Within r²SCAN, monoclinic ordered Zr2Se0.5S0.5 [C2/m, monoclinic] is found to have a formation energy from the elements of -1.1 eV per atom. Within HSE06, Y3PdAg2 [P-3m1] (remark: doubtful: it includes the strain energy of another functional's geometry) is found to have a formation energy from the elements of -0.6 eV per atom. Within PBEsol, tetragonal YRhPO [P4/nmm, tetragonal] is found to have a formation energy from the elements of -2.1 eV per atom. monoclinic Pb6STe5 [C2/m, monoclinic] was studied in LDA (remark: doubtful: it includes the strain energy of another functional's geometry), where its formation energy from the elements equals -0.4 eV per atom. Within rev-vdW-DF2, Hg2SeS [P21/m] is found to have a formation energy from the elements of -0.1 eV per atom. Li2MgTiO4 [I-4m2] was studied in WC (remark: doubtful: it includes the strain energy of another functional's geometry), where its formation energy from the elements equals -2.8 eV per atom. Mo2C [Pnnm] was studied in PBEsol, where its formation energy from the elements equals -0.2 eV per atom. When Mo2C (phase not stated) is measured, the formation enthalpy is -10.9 kcal/mol (298 K). Within PBEsol, Ca3Mg2Ag [P4/mmm] is found to have a formation energy from the elements of -0.1 eV per atom. monoclinic V2IrTe6 [C2/m, monoclinic] was studied in r²SCAN, where its formation energy from the elements equals -0.4 eV per atom. YCuPb [P63mc] was studied in r²SCAN, where its formation energy from the elements equals -0.5 eV per atom. Within r²SCAN+rVV10, MnIr3 [P63/mmc] (remark: not the ground state) is found to have a formation energy from the elements of -0.2 eV per atom. Within PBEsol, Mo2O3 [R-3c] is found to have a formation energy from the elements of -1.9 eV per atom. FrAlGe [P4/nmm] was studied in HSE06 (remark: doubtful: it includes the strain energy of another functional's geometry), where its formation energy from the elements equals -0.1 eV per atom. monoclinic Y4PdNi [C2/c, monoclinic] was studied in GAM (remark: doubtful: it includes the strain energy of another functional's geometry), where its formation energy from the elements equals -0.2 eV per atom. Zr5Rh4Cu [P4/mmm] was studied in r²SCAN, where its formation energy from the elements equals -0.7 eV per atom. NiAs-type TiS was studied in AM05 (remark: doubtful: it includes the strain energy of another functional's geometry), where its formation energy from the elements equals -1.5 eV per atom. In experiments on it, the formation enthalpy is -269.8 kJ/mol (thermochemical tables of Kubaschewski et al.).